Q: What does HSE06 give for Cr2Ti in Fd-3m (+3% equibiaxial strain in (001), other strain components zero)?
A: The theoretical energy band gap is 0.0 eV.

Task: estimate the r2SCAN+SOC result for AgSbSn2 in P4/mmm.
Answer: theoretical energy band gap 0.0 eV

Task: estimate the HSE06 result for Ge5C3 in Cm (+2% equibiaxial strain in (001), other strain components zero).
Answer: theoretical energy band gap 0.0 eV

Task: estimate the r²SCAN result for ordered CuCd0.5Zn0.5O2 in I-42m.
Answer: theoretical energy band gap 0.0 eV

Task: estimate the HSE06 result for BaSnF6 in R-3m.
Answer: theoretical energy band gap 7.6 eV

Task: estimate the mTASK result for Sn4Ag3 in R-3m.
Answer: theoretical energy band gap 0.0 eV

Task: estimate the HSE06 result for ordered ZnTe0.25Se0.75 in Pm-3m.
Answer: theoretical energy band gap 0.0 eV

Task: estimate the HSE06 result for PbRb2Cl6 in Fm-3m.
Answer: theoretical energy band gap 2.4 eV

Q: What does HSE06 give for ordered Cd0.5Hg0.5Se0.25S0.5Te0.25 in Pm (-2% uniaxial strain parallel to [010])?
A: The theoretical energy band gap is 0.2 eV.

Task: estimate the PBEsol result for YLi2NaP2 in P-3m1.
Answer: theoretical energy band gap 0.4 eV

Q: What does r²SCAN give for InBa3O4F in I4/mcm?
A: The theoretical energy band gap is 3.8 eV.

Task: estimate the HSE06 result for Ag2PtPd5 in P2/m.
Answer: theoretical energy band gap 0.0 eV

Task: estimate the r²SCAN result for 10H-SiC in P3m1 (-1% uniaxial strain parallel to [0001]).
Answer: theoretical energy band gap 2.3 eV
In experiments on unstrained SiC (4H, P63mc), the band gap is 3.23 eV (300 K).

Task: estimate the r2SCAN+rVV10 result for ordered PbS0.4Se0.4Te0.2 in R3m (+2% uniaxial strain parallel to [0001]).
Answer: theoretical energy band gap 0.5 eV

Task: estimate the vdW-DF3-opt2 result for ZnNaSeH in R-3m.
Answer: theoretical energy band gap 2.0 eV

Task: estimate the r²SCAN result for ordered Zr0.5Ti1.5N2O in Cm.
Answer: theoretical energy band gap 0.7 eV

Q: What does DD-r2SCANH give for alpha-CF4 in C2/c (at 4 GPa)?
A: The theoretical energy band gap is 17.4 eV.

Q: What does HISS+SOC give for Al2Ga5SbAs6 in R3m (+2% uniaxial strain parallel to [11-20])?
A: The theoretical energy band gap is 0.7 eV.

Task: estimate the HSE06 result for ordered Mg0.4Cd0.6Se0.2Te0.8 in R3m.
Answer: theoretical energy band gap 1.5 eV

Task: estimate the rev-vdW-DF2 result for ordered LaYP0.5Sb0.5Bi in P2/m.
Answer: theoretical energy band gap 0.0 eV

Q: What does AM05 give for PtK2Se2 in Immm (same cell size and shape as K2PtS2)?
A: The theoretical energy band gap is 1.0 eV.

Task: estimate the LDA result for Ga2NAs in R3m.
Answer: theoretical energy band gap 0.0 eV

Task: estimate the vdW-DF-cx result for CoGe in Pnma (-3% equibiaxial strain in (010), other strain components zero).
Answer: theoretical energy band gap 0.0 eV
In the lab, unstrained CoGe (P213) shows a band gap of 0 eV (metallic, no gap).

Task: estimate the HSE06 result for Zn2InPN4 in I-4 (on the lattice of Zn2GaPN4).
Answer: theoretical energy band gap 3.3 eV

Q: What does HSE06 give for Mg3BN3 in P4/mmm (+2.4% uniaxial strain along [001], other dimensions held)?
A: The theoretical energy band gap is 1.4 eV.

Q: What does DD-r2SCANH give for pyrite-type GeN2 (at a pressure of 5 GPa)?
A: The theoretical energy band gap is 4.3 eV.

Q: What does r2SCAN+SOC give for In2Al2As3P in R3m?
A: The theoretical energy band gap is 1.1 eV.

Q: What does r²SCAN give for L12 Ru3Nb (-0.8% (111) biaxial strain)?
A: The theoretical energy band gap is 0.0 eV.
In experiments on unstrained Ru3Nb (phase not stated), the band gap is 0 eV (a metal, no gap).

Task: estimate the M06-2X result for ordered Ga0.8Al0.2As in I-4.
Answer: theoretical energy band gap 4.3 eV
Experimentally, Ga0.8Al0.2As (alloy, F-43m) has a band gap of 1.7 eV (film, host layers of quantum well solar cell).

Q: What does r²SCAN give for cubic SrCl2?
A: The theoretical energy band gap is 5.9 eV.
Measurements on it find a band gap of 7.5 eV (Cl K and L2).

Task: estimate the r2SCAN+D3(BJ) result for Zr3Sc in Pmm2 (same cell size and shape as YZr3).
Answer: theoretical energy band gap 0.0 eV

Q: What does evGW0@r2SCAN give for PbSr4Te5 in I4/mmm?
A: The theoretical energy band gap is 2.0 eV.